Calculated properties

According to r2SCAN, UPt₂Sn (P6₃/mmc, No. 194) (+0.8% biaxial strain in the (0001) plane) (remark: doubtful) has an average volume per atom of 22.1 Å3/atom.

At the SevenNet-l3i5 (machine-learned potential) level, Zr₂Hf₂C₃N (R-3m, No. 166) shows an average volume per atom of 12.7 Å3/atom.

At the PBEsol level, Hf₂NiSi₂ (C2/m, No. 12) (-1.2% biaxial strain in the (001) plane) shows an average volume per atom of 15.1 Å3/atom.

According to vdW-DF3-opt1, TaNb₂Co₂Al₇ (Cm, No. 8) has an average volume per atom of 14.8 Å3/atom.

According to EAM (force field), PdNi₄ (C2/m, No. 12) has an average volume per atom of 11.8 Å3/atom.

At the LDA level, defect chalcopyrite CdAl₂Se₄ (I-4, No. 82) (+1.6% biaxial strain in the (001) plane) shows an average volume per atom of 24.8 Å3/atom. Experiment gives unstrained CdAl2Se4 (I-4) a volume of 25.20 Å³/atom (diffraction).

According to BEEF-vdW, Mg₄PdAu₂ (R-3m, No. 166) has an average volume per atom of 19.6 Å3/atom.

At the HSE06 level, W2Au (C2/m) shows an average volume per atom of 16.4 Å3/atom.

At the MACE-MPA-0 (machine-learned potential) level, Al₇P₆Sb (Cm, No. 8) shows an average volume per atom of 21.7 Å3/atom.

At the WC level, B2 MnPd (+1.2% biaxial strain in the (001) plane) (remark: not the ground state) shows an average volume per atom of 14.6 Å3/atom. Measurements on unstrained MnPd (Pm-3m) find a volume of 15.63 Å³/atom (diffraction).

According to r2SCAN, Ga₂Al₄P₅As (Cm, No. 8) (+3% biaxial strain in the (001) plane) has an average volume per atom of 21.6 Å3/atom.

According to HSE06, NbB₄ (Immm, No. 71) has an average volume per atom of 9.0 Å3/atom.